Computed values

AlIn2CuO5 (space group P3m1, #156) / DFT-LDA / density of states N(E) averaged over approximately E_F ± 0.2 eV 0.260 states/eV per atom
hexagonal ε-NbN, at 1.5 GPa, started as P63/mmc / HSE06 hybrid DFT / theoretical E_gap 0.00 eV [lab value: NbN (Fm-3m) at ambient pressure: band gap 0 eV (a metal, no gap)]